Computed values

Calculations on PtIrTe6 (R-3, no. 148) with PBEsol yield a lowest optical phonon at the zone centre (negative if imaginary) of 62.48 cm⁻¹.

With PBEsol, we obtain for the (11-20) surface of Hf2C (R-3m) (6.5 Å film) a surface energy of 3.0 J/m².

With DD-r2SCANH, we obtain for VMg3O4 (Pm-3m, no. 221) a computed widest gap near the Fermi level of 3.676 eV, a computed gap between filled and empty levels of 3.676 eV and a largest spin moment on one atom of 2.626 μB.

With HISS+SOC, we obtain for a (010)-oriented slab of AuYSrSe3 (~8 Å thick, indexed on the ordered crystal's axes) an electron affinity of 3.4 eV.

With r2SCAN+SOC, we obtain for neutral W on the Ru site (W_Ru) in RuWGe2 (Fm-3m, no. 225) (32-atom simulation cell, with respect to the elemental phases) a formation energy of 0.3 eV.

Calculations on a neutral Co-on-Pd antisite in PdPtCo2Ge2 (P4mm) (24-atom cell, from the pure elements) with HSE06 (remark: doubtful: it includes the strain energy of another functional's geometry) yield a formation energy of 0.3 eV.

Calculations on a neutral Mg-site vacancy (V_Mg) in Al3MgSr (I-4m2, no. 119) (45-atom simulation cell) with r2SCAN yield a density of states within about 0.4 eV of the Fermi level of 0.296 states/eV per atom.

With r2SCAN, we obtain for a (100)-oriented surface of Sn4PbS5 (I4, no. 79) (t_film = 13.7 Å) a surface energy of 0.1 J/m².

Calculations on Zn3CdHg2O6 (Cm) with PBEsol yield a formation energy of -1.0 eV per atom.

With HSE06, we obtain for a neutral Ag-site vacancy (V_Ag) in Sn2AgTeSe3 (R-3m, no. 166) (28-atom simulation cell, with respect to the elemental phases) (remark: doubtful: it includes the strain energy of another functional's geometry) a formation energy of -0.1 eV.

Calculations on PtMn3 (Pm-3m, no. 221) with PBEsol+DMFT yield a largest lasting moment of a d shell in the paramagnet of 1.361 μB and a largest instantaneous moment of a d shell of 2.450 μB.

Calculations on Ca substituting for Mg in MgLa2Pd3As4 (P-4m2) (1 in 4) with r2SCAN yield a density of states within about 0.4 eV of the Fermi level of 0.319 states/eV per atom.

Calculations on neutral La on the Fe site (La_Fe) in CoFeLaB2 (I-4m2, no. 119) (25-atom simulation cell, with respect to the elemental phases) with PBEsol yield a formation energy of 5.4 eV.

Calculations on a Fe dopant on a Ni site (Fe_Ni) in NiSe2O5 (nickel(II) diselenite) (C2/c, no. 15) (1 of 4 replaced) with PBEsol (remark: doubtful: the moment doesn't fit the electron count, so bands are partly filled on this k-mesh) yield a computed widest gap near the Fermi level of 1.059 eV and a computed gap between filled and empty levels of 0.000 eV.

Calculations on Al4Ag5 (I4/mmm, no. 139) with PET-OMat-S (machine-learned potential) yield a lowest optical phonon at the zone centre (negative if imaginary) of 40.32 cm⁻¹.

With PBEsol, we obtain for a Co dopant on a Ni site (Co_Ni) (site 1 of 3) in Ni3Fe3Mn (R3m, no. 160) (8.33% Co doping) (remark: doubtful) a lattice constant a of 2.442 Å, a lattice constant c of 42.19 Å, a mean distance from the doped site to its 12 nearest neighbours of 2.448 Å and a change in volume per atom of -0.098 %.

With HISS, we obtain for Ca6S5 (C2/m, no. 12) a computed smallest direct gap of 1.192 eV.

With N12, we obtain for a (11-20)-oriented surface of KTe (dipotassium ditelluride) (P6_3/mmc, no. 194) (t_film = 13.9 Å) a computed smallest direct gap of 0.756 eV.

With PBEsol, we obtain for GaMg2 (R32, no. 155) a lattice constant a of 5.334 Å, a lattice constant c of 14.63 Å, a density of 3.272 g/cm³, a mean distance to the nearest neighbour of 2.998 Å and a shortest distance between two atoms of 2.993 Å. In experiments on GaMg2 (P-62c), the density is 3.25 g/cm³ (single crystal, X-ray density).

With PBEsol, we obtain for a (110)-oriented surface of SnGe2Te6 (C2/c, no. 15) (t_film = 8.7 Å) a work function of 5.1 eV.

Calculations on a (101)-oriented surface of AgHfGe2 (P4/nmm, no. 129) (t_film = 3.6 Å) with HSE06 yield a work function of 4.5 eV.

Calculations on a (101)-oriented surface of Cs2SeF4Cl2 (I4/m, no. 87) (t_film = 5.8 Å) with PBEsol yield a surface energy of 0.1 J/m².

Calculations on ZnSe (R3m) with MACE-MPA-0+D3(BJ) (machine-learned potential) yield a volume of 23 Å³ per atom. When ZnSe (F-43m) is measured, the volume is 22.55 Å³/atom (diffraction).

With PBEsol, we obtain for Ba3LaO4 (I4/mmm) a density of states within about 0.2 eV of the Fermi level of 0.231 states/eV per atom, a shear modulus (Hill average) of 40.70 GPa, a Young's modulus (Hill average) of 105.9 GPa, an elastic constant C11 of 155.0 GPa, an elastic constant C12 of 58.24 GPa and an elastic constant C13 of 56.46 GPa.